Calculated properties

According to r2SCAN, TaVP$_2$ (C2) (-1% isotropic strain within the (001) plane) has an energy relative to the unstrained structure of 4.258 meV/atom and a mean biaxial stress (tension positive) of -4.658 GPa. At the PET-MAD-S 1.6 (machine-learned potential) level, PdNi6Cu2Sn3 (P-3m1) (at 4.5 GPa) shows an average volume per atom of 12.9 Å³/atom. According to PBEsol, LaTaO4 (Cmc21) (+2.4% biaxial strain in the (001) plane) has a longest center-to-vertex distance in the Ta coordination polyhedron of 2.042 Å and a strain perpendicular to the (001) plane of -2.103 %. According to r2SCAN, Pt$_4$SiGe$_3$ (Pm) (+1% isotropic strain within the (100) plane) has a N(E) within ~0.2 eV of E$_F$ of 0.237 states/eV per atom. At the r2SCAN level, NbTa$_3$Si$_4$ (Pmmm) shows a unit cell dimension a of 3.556 Å, a length of lattice vector b of 3.724 Å, a c-axis lattice parameter of 9.479 Å, a density of 9.898 g/cc, a mean nearest-neighbour distance of 2.586 Å and a shortest Ta–X distance (X in the first shell) of 2.574 Å. According to PBEsol, Sn$_4$Ge$_2$SeTe$_5$ (P3m1) has a calculated direct band gap of 0.209 eV. According to PET-MAD-S 1.6 (machine-learned potential), zirconium silicon sulfide (ZrSiS) (P4/nmm) (-0.8% isotropic strain within the (110) plane) (remark: without LO-TO splitting) has a highest-frequency Γ mode without LO–TO splitting of 344 cm^-1. In experiments on unstrained ZrSiS (tetragonal PbFCl-type, P4/nmm), the highest zone-centre phonon is 347 cm⁻¹ (single crystal, 300 K, Raman spectroscopy). At the LDA level, Sr$_3$Ti$_2$ZrO$_9$ (P4/mmm) shows a calculated direct band gap of 2.011 eV. At the PBE level, zinc phosphide (Zn$_3$P$_2$) (Pn$\bar{3}$m) (pressure: 4 GPa) shows an average volume per atom of 17.7 Å³/atom. Experimentally, Zn3P2 (P42/nmc) at ambient pressure has a volume of 18.59 Å³/atom (diffraction). At the HSE06 level, CaAl2Si2-type BaCd$_2$As$_2$ shows a calculated direct band gap of 0.874 eV. Measurements on BaCd2As2 (P-3m1) find a band gap of 0.73 eV (powder, photoluminescence). At the GFN1-xTB (tight binding) level, In$_5$P$_2$As$_2$Sb (I$\bar{4}$m2) shows an average volume per atom of 28.6 Å³/atom. At the PBEsol level, NiCdCuAl (F$\bar{4}$3m) (keeping the NiPtCuAl lattice) shows a total magnetic moment per atom of 0.00 μB/atom. At the PBEsol level, In2PAs (Cm) shows a unit cell dimension a of 21.98 Å, a length of lattice vector b of 4.234 Å, a c-axis lattice parameter of 7.325 Å, a density of 5.199 g/cc, a mean nearest-neighbour distance of 2.569 Å and a conventional unit cell angle β of 109.4 deg. At the SevenNet-l3i5+D3(BJ) (machine-learned potential) level, LuScO$_2$Br$_2$ (P4mm) ((001) in-plane biaxial strain of -3.6%, no out-of-plane cell relaxation) shows an energy relative to the unstrained structure of 32.66 meV/atom and a mean biaxial stress (tension positive) of -8.353 GPa. At the MACE-MPA-0 (machine-learned potential) level, RbO4I (F-43m) shows an average volume per atom of 24.9 Å³/atom. As measured, RbO4I (I41/a) has a volume of 19.04 Å³/atom (diffraction). According to non-SCC DFTB+LJ (tight binding), a sheet of C (+1% uniaxial strain in its plane, at right angles to a shortest lattice vector) (remark: doubtful: the k-mesh, or the interpolation on it, may be too coarse; without LO-TO splitting) has a highest-frequency Γ mode without LO–TO splitting of 1737 cm^-1.